First-principles data

Crystal & Symmetry & Case & Theory & Remark & Electron effective mass m* [m₀] & measured \\
\hline
boron nitride & P-6m2, hexagonal & ultrathin sheet, 2L & PW91 & doubtful & 0.51 & - \\
SnGeSi$_2$O$_8$ & P1, triclinic & - & mBJ & - & 1.01 & - \\
Li4SSe & R-3m & - & DFT (PBE) & - & 0.39 & - \\
Hf$_3$SnC$_4$ & P-43m, cubic & - & GLLB-SC & - & 0.33 & - \\
Sn$_2$Ge$_4$Te$_3$Se$_3$ & Cm, monoclinic & - & DFT (r2SCAN) & - & 0.14 & - \\
Sr2ZnN2 & I4/mmm & - & optB88-vdW & - & 0.32 & - \\
Al$_2$Ga$_2$NAs$_3$ & C2, monoclinic & - & rev-vdW-DF2 & - & 0.06 & - \\
PbHgTe$_2$ & R3m, rhombohedral & ultrathin sheet, 1L & PW91 & - & 0.07 & - \\
Ga2SeS & P63mc & sheet, 2 layers & r²SCAN+D3(BJ) & - & 0.44 & - \\
Al$_4$As$_3$P & P-43m, cubic & - & DFT (PBEsol) & - & 0.30 & - \\
Al$_2$TaNbO$_8$ & Immm, orthorhombic & - & DFT (PBE) & - & 0.89 & - \\
In$_2$SeS & R3m, rhombohedral & - & DFT-LDA & - & 0.09 & - \\
Y2ScInN4 & R3m & - & DFT (PBEsol) & - & 0.37 & - \\
Y$_2$GaAlN$_4$ & Cm, monoclinic & - & DFT (PBEsol) & - & 0.20 & - \\
Si2N2O & Cmc21 & - & DFT (r2SCAN) & - & 0.46 & - \\
2H-MoTe2 & P63/mmc & - & rev-vdW-DF2 & - & 0.49 & - \\
ScAlO3 & R3c & - & DFT (PBE) & doubtful & 2.77 & - \\
β-gallium monosulfide & P6$_3$/mmc, hexagonal & ultrathin sheet, 2L & DFT-LDA & - & 0.55 & - \\
GaBAl$_6$P$_8$ & P1, triclinic & - & DFT-LDA & doubtful & 0.43 & - \\
K$_3$RbH$_4$ & Pm-3m, cubic & - & DFT (PBEsol) & - & 0.50 & - \\
K$_6$InAs$_3$ & P2$_1$/m, monoclinic & - & r²SCAN+D3(BJ)-ATM & - & 0.18 & - \\
Al3PN2 & Cmc21 & - & PBE+D3(BJ) & - & 0.39 & - \\
HfZrCl$_8$ & P2, monoclinic & - & optB88-vdW & - & 4.87 & - \\
antimony oxysulfide & C2/m, monoclinic & ultrathin sheet, 1L & rev-vdW-DF2 & - & 0.67 & - \\
ScAlNb$_2$O$_8$ & C222, orthorhombic & - & DFT (PBEsol) & doubtful & 0.48 & - \\
GaAl$_3$As$_2$Sb$_2$ & Pm, monoclinic & - & PBE+D3 & - & 0.08 & - \\
2H-SnS2 & P-3m1 & sheet, 2 layers & PBE+D3(BJ) & doubtful: differences from other cells or methods may come from unequal k-meshes, smearings or other settings & 0.39 & - \\
InGaAlP$_3$ & P3m1, trigonal & - & DFT (PBE) & - & 0.12 & - \\
Sc$_2$TiSiO$_7$ & Cm, monoclinic & - & DFT (PBEsol) & doubtful & 3.05 & - \\
1T-hafnium(IV) selenide & P-3m1, trigonal & ultrathin sheet, 2L & DFT-LDA & doubtful: the gap is so narrow that the bands may be inverted & 0.31 & - \\
InGaP$_2$ & Amm2, orthorhombic & - & DFT (PBE) & - & 0.07 & InGaP2 (alloy, F-43m): electron mass 0.092 m_e (film, optically detected cyclotron resonance) \\
Hg$_3$B$_2$O$_6$ & R-3c, rhombohedral & ultrathin sheet, 1L & DFT-LDA & - & 0.61 & - \\